Simulation summary

formula & symmetry & case & functional & remark & computed bandgap energy [eV] & experiment \\
\hline
ordered In0.5Al0.5Se & C2/c & - & LDA & - & 0.45 & - \\
spinel Mg2GeO4 & - & - & HSE06 & - & 5.15 & Mg2GeO4 (spinel, Fd-3m): optical gap 5.1 eV (film, spectroscopic ellipsometry) \\
Ta2Pt intermetallic & I4/mcm & (100) face, film 12.7 angstroms in thickness & r2SCAN & - & 0.00 & - \\
Ta8Pt intermetallic & I4/mmm & - & HSE12s & - & 0.00 & - \\
CrZn4Ir4 intermetallic & Cm & - & r2SCAN & - & 0.00 & - \\
barium nickel fluoride (Ba2NiF6) & - & slab cut parallel to the (0001) plane, film thickness ~9 Å, plane indexed on the ordered lattice, Pb replacing the outermost Ba atoms & HSE06 & - & 5.75 & - \\
CoNi intermetallic & C2/m & (001) face, film 7.5 angstroms in thickness & r2SCAN & - & 0.00 & - \\
chalcopyrite CdSiSb2 & - & - & mBEEF & - & 0.55 & - \\
NiPtTe10 & C2/m & - & HSE06 & - & 0.00 & - \\
ordered HfS0.25Se1.5Te0.25 & Cm & - & HSE06+D3 & - & 0.75 & - \\
BaAu2SnSe2S2 & C2 & - & HSE06 & - & 1.82 & - \\
CaLaYAg intermetallic & P4mm & (110) face, film 10.2 angstroms in thickness & HSE06 & - & 0.00 & - \\
ZrTiSn intermetallic & I4/mmm & (100) face, film 5.9 angstroms in thickness & HISS & - & 0.00 & - \\
(11-20)-oriented Pb4CdS3Se2 surface & R3m & film 8.3 angstroms in thickness & HSE06 & - & 2.17 & - \\
AgCu2 & I4/mmm & (101) surface, 10.6 Å film & r2SCAN & - & 0.00 & - \\
V2Rh2In & I4/mmm & - & LAK & - & 0.00 & - \\
cobalt vanadium oxide (Co2V2O7) & C2/m & - & HSEsol & - & 2.62 & - \\
tin titanium platinum selenide (SnTiPtSe6) & P312 & - & HSE06+D3(BJ) & - & 0.81 & - \\
RhCu3 intermetallic & I4/mmm & (100) face, film 7.3 angstroms in thickness & PBEsol+DMFT & - & 0.00 & - \\
gold gallium telluride (AuGaTe3) & P-1 & (010) face, film 12.8 angstroms in thickness & PBEsol & doubtful: the gap is so narrow that the bands may be crossed or inverted & 0.02 & - \\
TaCo2Ni intermetallic & I-4m2 & (100) face, film 7.2 angstroms in thickness & HSE06 & - & 0.00 & - \\
LuZnSn2 intermetallic & P4/nmm & (100) face, film 6.4 angstroms in thickness & HSE06 & - & 0.00 & - \\
nickel hafnium arsenide (NiHfAs2) & Pnma & (001) face, film 13.0 angstroms in thickness & r2SCAN & - & 0.00 & - \\
silver radium rhenium oxide (AgRa2ReO6) & Fm-3m & - & r2SCAN & - & 1.22 & - \\
PrRh2Si2 & I4/mmm & (100) surface, 4.0 Å film & PBEsol+DMFT & 4f levels left out & 0.00 & bulk PrRh2Si2 (I4/mmm): band gap 0 eV (a metal, no gap) \\
CsCl-type PdCu & - & - & HSE12s & - & 0.00 & band gap 0 eV (metallic, no gap) \\
potassium sodium gallium arsenide (K2NaGaAs2) & - & slab cut parallel to the (010) plane, approximately 7 Å thick, with Cs on the outermost K sites & HISS & - & 1.07 & - \\
HfSe2 & R-3m & sheet, 1 layer & rVV10 & - & 0.64 & bulk HfSe2 (1T): band gap 1.1 eV (indirect) \\
SrPd2In intermetallic & P63/mmc & (10-10) face, film 4.0 angstroms in thickness & PBEsol & - & 0.00 & - \\
lanthanum tantalum oxide (LaTaO4) & P2/c & - & SOGGA11-X & - & 7.74 & - \\
(110)-oriented AgBO2 surface & I-42d & film 8.2 angstroms in thickness & GW (G0W0@r2SCAN) & - & 3.85 & - \\
ordered Cs0.5Rb0.5NpCuS3 & Amm2 & - & TM & - & 0.34 & - \\